Computed values

formula & space group & functional & result & observed \\
\hline
BiHg4S2Cl5 & #4 & r2SCAN+rVV10 & theoretical direct band gap 2.86 eV; theoretical band gap with SOC 2.24 eV & band gap 2.52 eV (powder, diffuse reflectance) \\
KAu(SO4)2 & C2/c & HSE06 hybrid DFT & theoretical direct band gap 3.22 eV; theoretical band gap with SOC 3.24 eV; theoretical Eg^dir (with SOC) 3.30 eV & - \\
CsCuCl2 & #166 & HSE06 hybrid DFT & theoretical direct band gap 5.07 eV; theoretical band gap with SOC 4.80 eV & - \\
LiScPu2O8 & #65 & r2SCAN+U & theoretical direct band gap 1.10 eV; theoretical band gap with SOC 1.04 eV & - \\